First-principles data

We ran r2SCAN meta-GGA on silver iron fluoride (Ag2FeF6) (C2/m) and found that its site moments (Ag) is -0.20 μB and its site moments (Fe) is 3.74 μB.
We ran r²SCAN+U on FeTi2(PO4)3 (R-3c) and found that its site moments (Fe) is 3.58 μB and its site moments (Ti) is 0.38 μB.
When CoPt (P4/mmm) is measured, the ordered moment is 1.7 μB (for Co, on a powder) and the ordered moment is 0.3 μB (for Pt). We ran r2SCAN meta-GGA on fct CoPt and found that its site moments (Co) is 2.20 μB and its site moments (Pt) is 0.39 μB.
When NiCoAsO6 (P-31c) is calculated with r2SCAN meta-GGA, the site moments (Ni) is 1.79 μB, the site moments (Co) is 0.76 μB and the site moments (O) is 0.21 μB.